Simulation summary

We ran r2SCAN on LaY3Ni4 (space group Cm, #8) and found that its cell volume per atom is 20.6 A^3/atom.

We ran Tersoff (force field) on SiGe (space group R3, #146) (pressure: 7.5 GPa) and found that its cell volume per atom is 18.1 A^3/atom.

We ran PBEsol+U on ramsdellite titania and found that its cell volume per atom is 11.7 A^3/atom. Experiment gives it a volume of 11.43 Å³/atom (diffraction).

When full-Heusler MnCo2Al ((111) plane strained biaxially by +2.4%) is calculated with LDA, the cell volume per atom is 11.1 A^3/atom.

When GaAl3N3P (space group Amm2, #38) (pressure: 5 GPa) is calculated with r2SCAN, the cell volume per atom is 12.4 A^3/atom.

When Pb3Si2Ge (space group Cm) is calculated with MACE-MPA-0 (machine-learned potential), the cell volume per atom is 30.8 A^3/atom.

We ran GFN1-xTB (tight binding) on B3N2P (space group Imm2, #44) and found that its cell volume per atom is 7.8 A^3/atom.

When TiWCu (space group P4/nmm, #129) is calculated with r2SCAN, the cell volume per atom is 14.6 A^3/atom.

When Mg2ZnSSe2 (space group P3m1) is calculated with r2SCAN+rVV10+SOC, the cell volume per atom is 23.7 A^3/atom.

When SnGe3Te4 (space group P3m1) is calculated with r2SCAN+rVV10, the cell volume per atom is 32.1 A^3/atom.

We ran HSE06 on PdNi2AgSn2 (space group Cmmm, #65) and found that its cell volume per atom is 17.9 A^3/atom.

We ran Stillinger-Weber (force field) on zinc-blende CdS (space group F-43m) (+1% uniaxial strain along [001]) and found that its cell volume per atom is 25.0 A^3/atom. As measured, unstrained CdS (F-43m) has a volume of 24.81 Å³/atom (diffraction).

We ran HSE06 on Mg6Hf2ZrIn3 (space group C2/m, #12) (pressure: 2 GPa) and found that its cell volume per atom is 20.7 A^3/atom.

We ran MACE-MPA-0 (machine-learned potential) on Co2Al2Si (space group P-3m1) (+2% uniaxial strain along [0001]) and found that its cell volume per atom is 13.1 A^3/atom.

We ran PET-MAD-S 1.6+D3(BJ) (machine-learned potential) on CdHg3O4 (space group Pm) (-1% biaxial strain in the (010) plane) and found that its cell volume per atom is 15.0 A^3/atom.

When Sc2InAlN4 (space group C2/m, #12) ([100] axis strained uniaxially by -0.8%) is calculated with PET-MAD-S 1.6 (machine-learned potential), the cell volume per atom is 10.8 A^3/atom.

When OsIr7 (space group Fm-3m, #225) is calculated with r2SCAN+rVV10, the cell volume per atom is 14.1 A^3/atom.

We ran PBEsol on Cs2NaInBr6 (space group Fm-3m, #225) and found that its cell volume per atom is 34.0 A^3/atom.

We ran PBEsol on Sr2CaInC (space group P4/mmm, #123) and found that its cell volume per atom is 29.1 A^3/atom.

When Ge2Sn4Se5Te (space group P3m1, #156) ((11-20) plane strained biaxially by -1%) is calculated with TPSS, the cell volume per atom is 26.4 A^3/atom.

We ran PET-OMat-S (machine-learned potential) on Sr4Ir4TlCdSi2 (space group I4mm, #107) and found that its cell volume per atom is 24.7 A^3/atom.

When Cd3Hg2S4Te (space group Imm2) is calculated with N12, the cell volume per atom is 26.9 A^3/atom.

We ran LDA on Ag2SnSb (space group Fm-3m, #225) and found that its cell volume per atom is 21.0 A^3/atom.

When Hf3TiO8 (space group C2/m) (-1.6% biaxial strain in the (001) plane) is calculated with SevenNet-0 (machine-learned potential), the cell volume per atom is 12.0 A^3/atom.